compound, space group, system, observed, functional, remark, result
orthorhombic ordered Ga0.5Al0.5P, Pmn2_1, -, -, DFT-PBEsol, -, lowest Γ-point phonon frequency excluding acoustic modes (imaginary reported as negative) 94.06 1/cm; mean clamped-ion dielectric constant 9.396; zero-frequency electronic refractive index (directional average) 3.065
fcc ruthenium, -, -, "Ru (hcp, P63/mmc): bulk modulus = 320.8 GPa", DFT (LDA), -, bulk elastic modulus 356 GPa
monoclinic tungsten trioxide, P2_1/c, -2.4% [100] uniaxial strain, "WO3 (monoclinic, P21/c): a = 7.297, b = 7.528, c = 7.68 Å (powder, P21/n setting, XRD Rietveld refinement, on the paper's own axes)", DFT-PBE, doubtful, cell parameter along the c axis 7.895 Å; longest center-to-vertex distance in the O coordination polyhedron 2.036 Å; ⟨ε⊥⟩ 0.628 %
orthorhombic Rh3Pt, Imm2, -, -, PET-MAD-S 1.6 (machine-learned potential), -, volume 14 Å³ per atom
orthorhombic Pd4Pt2Si3, Amm2, -, -, r2SCAN+rVV10, doubtful: it includes the strain energy of another functional's geometry, formation enthalpy -0.7 eV atom⁻¹
tetragonal YCu4Al8, I4/mmm, "(100) biaxial strain, ε = +1%", -, DFT-PBE, -, density of states within about 0.4 eV of the Fermi energy 0.281 states/eV per atom; ΔE vs. the undeformed cell 1.683 meV atom⁻¹
monoclinic ordered In0.75Ga0.25S, Pm, -, -, r2SCAN+D3(BJ), -, formation enthalpy -0.7 eV atom⁻¹
MgSnO3, R32, +1.2% uniaxial strain along [11-20], -, rigid-ion Morse (force field), -, volume 11 Å³ per atom
wurtzite zinc selenide, -, "(0001) biaxial strain, ε∥ = +3%, ε⊥ = 0", -, DFT-PBEsol, -, "ΔE vs. the undeformed cell 17.28 meV atom⁻¹; average in-plane normal stress (+ tensile, − compressive) 4.031 GPa"
SnSi7, Pmm2, at 2 GPa, -, DFT-HSE06, "doubtful: the step to a band edge, which was taken from another method's bands, may not hold here", calculated Eg^dir 0.878 eV
trigonal CoNi5O6, P-3m1, "(0001) biaxial strain, ε∥ = +2.4%, ε⊥ = 0", -, SCAN, -, magnetic moment per atom 0.1 μB/atom
hexagonal nickel selenide, -, "(0001) biaxial strain, ε = +1%", -, PET-OMat-S (machine-learned potential), -, "ΔE vs. the undeformed cell 1.569 meV atom⁻¹; average in-plane normal stress (+ tensile, − compressive) 1.630 GPa"